Simulation summary

Mg3Zn3In4N8 [C2] was studied in PBE, where its computed band gap equals 0.00 eV. Within GLLB-SC, gamma-Ge₃N₄ is found to have a computed band gap of 3.51 eV. W2F5 [C2/c] was studied in PBEsol, where its computed band gap equals 0.00 eV. Within GW (G0W0 from PBE), anatase O₂Ti [I4₁/amd] is found to have a computed band gap of 3.56 eV. When it is measured, the band gap is 3.2 eV (anatase, bulk). the titanium tantalum vanadium silicide Ti₂TaVSi₄ [Pmmm] ([010] axis strained by +1.5%, remaining dimensions unchanged) was studied in LDA+SOC, where its computed band gap equals 0.00 eV. Within HSEsol, O₉TeW₂ [Imma] (Imma configuration, 67% heteroatomic pairs) is found to have a computed band gap of 2.78 eV. Within r2SCAN, CoPbH3 [Cmcm] (at 1 GPa) is found to have a computed band gap of 0.00 eV. Within HSE06@PBE, AlAs₄BGa₂ [Pm] is found to have a computed band gap of 0.89 eV. Within PBEsol, the cesium palladium carbide Cs₂PdC₂ [P-3m1] is found to have a computed band gap of 1.63 eV. Within PBE, CMoNTi₂W [Imm2] (+1.5% (001) biaxial strain) is found to have a computed band gap of 0.00 eV. the cesium vanadium oxide Cs₃VO₄ [I-42m] was studied in LDA, where its computed band gap equals 3.18 eV. Within PBE, GaInO₃ II (+1.5% [0001] uniaxial strain) is found to have a computed band gap of 1.20 eV. When unstrained GaInO3 (β-Ga2O3 type, C2/m) is measured, the band gap is 3.3 eV (approximate). the tantalum niobium carbide Ta₂NbC₃ [I4/mmm] ([100]–[001] shear strain: +1.5%) was studied in PBE, where its computed band gap equals 0.00 eV. Within PBEsol, the cadmium tin sulfide Cd₃SnS₄ [Cmmm] (cell parameters taken from Cd₃ZnS₄) is found to have a computed band gap of 0.00 eV. the molybdenum vanadium tungsten selenide MoVW₂Se₈ [P2/m] was studied in rev-vdW-DF2, where its computed band gap equals 0.00 eV. Within PBEsol, InGaAl2P4 [R3m] (-0.75% biaxial strain in the (10-10) plane) is found to have a computed band gap of 1.03 eV. the hafnium oxide HfO₂ [P4₂/nmc] (+1% (001) biaxial strain) was studied in HSE06@PBE, where its computed band gap equals 6.31 eV. In experiments on unstrained HfO2 (monoclinic, P21/c), the band gap is 5.8 eV. Within GW (G0W0 from PBE), ordered Mg₀.₅Zn₀.₅O [P-4m2] is found to have a computed band gap of 3.59 eV. Measurements on Mg0.5Zn0.5O (alloy, P63mc) find a band gap of 4.5 eV (film). Within HSE06@PBE, the indium gallium aluminum phosphide InGa₃Al₂P₆ [R3] is found to have a computed band gap of 2.15 eV. Within PBE0@PBE, the magnesium cadmium lead oxide Mg₂CdPbO₄ [P4mm] is found to have a computed band gap of 2.08 eV. Within RPBE, Cu3In3Sn2 [P4mm] is found to have a computed band gap of 0.00 eV. Within PBE, the chromium molybdenum nitride CrMoN₂ [P4/mmm] (remark: doubtful) is found to have a computed band gap of 0.00 eV. the aluminum nitride AlN [F-43m] was studied in r2SCAN, where its computed band gap equals 3.94 eV. Experimentally, AlN (F-43m) has a band gap of 5.34 eV (zinc blende, indirect). ILaO [P4/nmm] was studied in HSE06, where its computed band gap equals 4.78 eV. As measured, ILaO (P4/nmm) has an optical gap of 4.82 eV (powder, diffuse reflectance edge).